Computed values

silver ((001) biaxial strain, ε = -3%) was studied in PBEsol, where its volume per atom equals 16.4 Å³ per atom. As measured, unstrained Ag (Fm-3m) has a volume of 17.06 Å³/atom (diffraction).